First-principles data

wurtzite cadmium(II) oxide
functional: r2SCAN meta-GGA
computed VBM–CBM gap: 0.15 eV
experimental value: CdO (Fm-3m): optical gap 2.5 eV (direct)

ZrSe2 (zirconium diselenide) (P4_2/nmc)
functional: GW (G₀W₀@PBE)
computed VBM–CBM gap: 0.99 eV
experimental value: ZrSe2 (P-3m1): band gap 1.18 eV

As1 Bi1 Hg1 Sn1 (R3m)
functional: DFT-LDA
computed VBM–CBM gap: 0.00 eV

Mo3 Nb1 Se8 (Pmm2), uniaxial strain ∥ [001]: +3%, transverse dimensions constant
functional: PBE+D3(BJ)
computed VBM–CBM gap: 0.00 eV

ordered Sn0.5Si0.5O2 (Cmmm), under 6 GPa pressure
functional: SCAN
computed VBM–CBM gap: 2.76 eV

Bi1 Sb1 Te3, two-dimensional crystal, in-plane εxx = εyy = +1.5%
functional: HSE06 hybrid DFT
computed VBM–CBM gap: 1.03 eV

ordered Sn0.2Ge0.8S0.2Te0.8 (R3m)
functional: GGA-PBE
computed VBM–CBM gap: 0.59 eV

Na2OsO4 (P-62m)
functional: HSE06@PBE
computed VBM–CBM gap: 1.61 eV

ordered Zr0.5Ti0.5Se2 (P-4m2), under 1 GPa pressure
functional: r2SCAN meta-GGA
computed VBM–CBM gap: 0.20 eV

O2 Pb1 Zn1 (Pmma), constrained to the SnZnO2 lattice
functional: HSE06 hybrid DFT
computed VBM–CBM gap: 1.62 eV

CuGaSTe (I212121), -2.4% biaxial strain in the (010) plane, other dimensions held
functional: GGA-PBE
computed VBM–CBM gap: 0.37 eV

ordered ZnS0.5Se0.5 (R3m), +1.2% axial strain in the [0001] direction
functional: PBE0@PBE
computed VBM–CBM gap: 3.24 eV

SrZrO3 (Imma), -2.4% biaxial strain in the (001) plane
functional: HSE06@PBE
computed VBM–CBM gap: 5.39 eV

Lu1 N3 Sc2 (Immm)
functional: HSE06 hybrid DFT
computed VBM–CBM gap: 0.87 eV

TeMoO6 (P4/mmm), on the lattice of WMoO6
functional: r2SCAN meta-GGA
computed VBM–CBM gap: 0.00 eV

ordered CdSe0.5Te0.5 (Pmn2_1), +2.25% shear deformation between [001] and [100]
functional: HSE06@PBE
computed VBM–CBM gap: 1.02 eV

cadmium gallate spinel
functional: r2SCAN meta-GGA
computed VBM–CBM gap: 2.32 eV
experimental value: band gap 3.5 eV (powder, diffuse reflectance)

Cl1 Cu1 Te2, two-dimensional crystal, in-plane εxx = εyy = +3.6%
functional: HSE06+D3(BJ)
computed VBM–CBM gap: 2.00 eV

Rb2PtS2 (Immm)
functional: optB88-vdW
computed VBM–CBM gap: 1.16 eV

NiI2 (nickel(II) iodide), two-dimensional crystal
functional: GGA-PBE
computed VBM–CBM gap: 0.34 eV

ordered Cd0.5Zn0.5O (P3m1), constrained to the MgZnO2 lattice
functional: GGA-PBE
remark: doubtful: the gap is so narrow that the bands may be crossed or inverted
computed VBM–CBM gap: 0.03 eV

Ba2ZrSnO6 (P4/mmm)
functional: GGA-PBE
computed VBM–CBM gap: 2.89 eV
experimental value: BaZr0.5Sn0.5O3 (alloy, Pm-3m): band gap 4.2 eV (UV-vis diffuse reflectance at room temperature)

Ga2 In1 Li3 S6, two-dimensional crystal
functional: GGA-PBE
computed VBM–CBM gap: 2.49 eV

Na1 S3 Ta1 (R3m), under 2 GPa pressure
functional: HSE06 hybrid DFT
computed VBM–CBM gap: 0.89 eV

Bi4 Cd1 Ga4 Ni1 (C222)
functional: r2SCAN meta-GGA
computed VBM–CBM gap: 0.00 eV

PbGeO2 (Cm), at 0.5 GPa
functional: DFT-LDA
computed VBM–CBM gap: 1.38 eV

ordered AlSe0.625S0.375 (P3m1), constrained to the Ga8Se5S3 lattice
functional: HSE06@PBE
computed VBM–CBM gap: 1.74 eV

2H-SiC (P63mc), -1% uniaxial strain along [0001]
functional: GGA-PBE
computed VBM–CBM gap: 2.37 eV
experimental value: unstrained SiC (2H, P63mc): band gap 3.3 eV

anti-K2NiF4-type Ca4P2O
functional: GGA-PBE
computed VBM–CBM gap: 1.27 eV

C4 Nb1 Ti7 (R3m), (10-10) in-plane biaxial strain of +2.4%
functional: AM05
computed VBM–CBM gap: 0.00 eV

B4P2AsSb (Pmm2), -1% uniaxial strain along [001]
functional: DFT-LDA
computed VBM–CBM gap: 0.59 eV

TiO2 (titania) (P4_2/nmc)
functional: DFT-LDA
computed VBM–CBM gap: 2.32 eV
experimental value: TiO2 (TiO2(B)): band gap 3.0 eV (n-type)